compound  space group  functional  result  experiment
kagome CoSn(20-21) surface  -  DFT (r2SCAN)  surface energy per unit area 1.22 J/m2  -
La2GeS  I41/amd  DFT (r2SCAN)  bulk modulus 67 GPa  -
Zr3Mn2Ni4(10-2) surface  P-1  DFT (r2SCAN)  surface energy per unit area 2.15 J/m2  -
Ti3GaC2  P63/mmc  DFT (LDA)  magnetic moment 0.00 Bohr magnetons per atom  -
SrBiO2Cl  Cmcm  G0W0@r²SCAN  calculated QP gap at the G0W0 level 5.30 eV  band gap = 3.5 eV (powder)
Mg2Pd5Cu(201) surface  Pbam  DFT (r2SCAN)  r2SCAN E_ads(H2, molecular) -0.38 eV  -
Mn2HfSe6  P-3m1  r²SCAN+rVV10  volumetric mass density 6.27 g/cc; E_compound − E_competing phases 16 meV/atom; atomization energy per atom 4.27 eV/atom; D(EF) 0.19 per eV per atom  -
TiMoTc(001) surface  Cmcm  r²SCAN+rVV10  work function Φ 4.57 eV  -